First-principles data

Calculations on the CsTlI2 (10-10) surface in P-3m1 (4.5 Å slab) with DFT-PBE yield an ionization potential of 5.40 eV. Calculations on the (110) surface of SrMg in Pm-3m (8.9 Å film) with DFT-PBE yield a workfunction of 2.82 eV. Calculations on KNi2In9 in P6/mmm with DFT-PBEsol yield a density of states within about 0.4 eV of the Fermi energy of 0.342 states/eV per atom. With PBE+D3(BJ), we obtain for the GaAl4Sb5 (100) surface in Imm2 (8.7 Å slab) an ionization potential of 4.65 eV. With DFT-PBEsol, we obtain for tetragonal SrTiO3 in I4/mcm a mean electronic dielectric constant ε∞ of 6.374 and a long-wavelength index of refraction (isotropic average) of 2.525. In the lab, SrTiO3 (Pm-3m) shows a refractive index of 2.409 (single crystal, at 589 nm). In the lab, SrTiO3 (perovskite, Pm-3m) shows an electronic permittivity of 5.2. Calculations on the In2PAs (11-20) surface in R3m (6.4 Å slab) with DFT-HSE06 yield an ionization potential of 5.44 eV. Calculations on the W2MoGeSi5 (010) surface in Cm (6.8 Å slab) with DFT-r2SCAN yield a mean nearest-neighbour distance of 2.533 Å, a film thickness (nucleus to nucleus) of 5.008 Å and a shortest interatomic distance d_min of 2.496 Å. With DFT-PBEsol, we obtain for Cd_In in InGaAlP3 in P3m1 (sublattice concentration 1/4) (remark: doubtful: it includes the strain energy of another functional's geometry) an energy of substitution of 0.92 eV. With DFT-PBE, we obtain for the (11-20) surface of HfWC in P3m1 (6.2 Å film) a density of states within about 0.2 eV of the Fermi energy of 0.639 states/eV per atom. With DFT (LDA), we obtain for the baddeleyite-type NbNO (001) surface (5.1 Å slab) an ionization potential of 7.14 eV. With DFT-PBE, we obtain for the Ni2GeSi (010) surface in Pmc21 (11.5 Å slab) a mean nearest-neighbour distance of 2.306 Å, a film thickness (nucleus to nucleus) of 10.01 Å and a shortest interatomic distance d_min of 2.232 Å. With DFT-r2SCAN, we obtain for the (010) surface of GaAlSb2 in Pmc21 (7.5 Å film) a mean nearest-neighbour distance of 2.629 Å, a film thickness (nucleus to nucleus) of 5.586 Å and a shortest interatomic distance d_min of 2.600 Å. Calculations on the (110) surface of LiPN2 in I-42d (9.7 Å film) with DFT (LDA) (remark: doubtful: it includes the strain energy of another functional's geometry) yield an E_surf of 2.27 J m-2. Calculations on Cd_Li (9-fold site) in hexagonal Li3P (+2% biaxial strain in the (0001) plane, 1/54 doping) with DFT-r2SCAN (remark: doubtful: it includes the strain energy of another functional's geometry) yield an energy of substitution of 1.59 eV. With PBE+D3, we obtain for the (001) surface of rock-salt CaSe in Fm-3m (11.8 Å film) an ionization potential of 4.91 eV. With BLYP, we obtain for the (001) surface of beta-tin Si in I41/amd (5.3 Å film) a density of states within about 0.4 eV of the Fermi energy of 0.385 states/eV per atom. With vdW-DF-cx, we obtain for the Ru2Ir (001) surface in C2/m (12.5 Å slab) a calculated band-gap energy of 0.00 eV. With DFT-r2SCAN, we obtain for a (0001) slab of Si3N4 (about 7 Å thick, with antimony in place of the outermost nitrogen) a calculated minimum direct energy gap of 1.812 eV. With DFT (LDA), we obtain for NaLiCu2TiSe4 in P-42m (remark: doubtful: it includes the strain energy of another functional's geometry) a mixing energy relative to NaCu3TiSe4 and NaLi3TiSe4 in the P-43m structure of -15.33 meV per atom. Calculations on the FePtNi2 (110) surface in Pmmm (8.3 Å slab) with DFT (LDA) yield a density of states within about 0.2 eV of the Fermi energy of 1.214 states/eV per atom, a spin polarisation near the Fermi level of -47.39 % and a max. atomic spin moment ms of 2.817 Bohr magnetons. Calculations on a 2D sheet of SiC with DFT-HSE06 yield an electron affinity of 2.18 eV. With DFT-PBEsol, we obtain for GaInPSb in R3m a cell length a of 4.239 Å, a unit-cell parameter c of 20.74 Å, a mass per unit volume of 5.206 g/cc, a mean nearest-neighbour distance of 2.476 Å and a shortest interatomic distance d_min of 2.354 Å. Calculations on NiCu3 in R-3m with DFT (LDA) yield a V/N of 10.6 Å3/atom. With DFT-PBEsol, we obtain for HfGe3Si4O16 in P1 a calculated band-gap energy of 4.44 eV. With PBE0@PBE, we obtain for the (010) surface of Ga3P2As in Cm (5.8 Å film) an ionization potential of 6.03 eV. With SCC-DFTB (tight binding), we obtain for the Ag (111) surface (9.6 Å slab) a calculated band-gap energy of 0.00 eV. Measurements on bulk Ag (Fm-3m) find a band gap of 0 eV (a metal, no gap). Calculations on neutral V_As in GaAlNAs in R3m (28-atom supercell, referenced to the pure elements) with DFT-PBE yield a defect formation enthalpy ΔHf of -0.52 eV. With DFT-PBEsol, we obtain for Sn_In (next to 4 As) in In2AlAs2Sb in Imm2 (sublattice concentration 1/10) a cell length a of 4.294 Å, a lattice constant b of 4.344 Å, a doped-site bond distance d_avg, averaged over the 4 nearest neighbours of 2.663 Å and a relative variation of the volume per atom of 1.072 %. With rev-vdW-DF2, we obtain for a 2D sheet of 1T-TaS2 in P-3m1 (layer count 3) a workfunction of 5.31 eV. Experimentally, TaS2 (P-3m1) has a work function of 5.2 eV. With DFT-r2SCAN, we obtain for Al substituting for Si (next to 3 Ge, 2 Si and 5 W) in W3GeSi5 in Fmm2 (1 in 15) a density of states within about 0.4 eV of the Fermi energy of 0.158 states/eV per atom. With WC, we obtain for neutral H_i in AlB2-type YB2 (supercell of 24 atoms) a density of states within about 0.4 eV of the Fermi energy of 0.302 states/eV per atom. With DFT-PBEsol, we obtain for a (100) slab of FeAs2 (about 10 Å thick, with phosphorus in place of the outermost arsenic) a mean nearest-neighbour distance of 2.239 Å, a geometric thickness (center to center of the outermost atoms) of 9.434 Å and a shortest interatomic distance between a substituted site and the remainder of the film of 2.091 Å.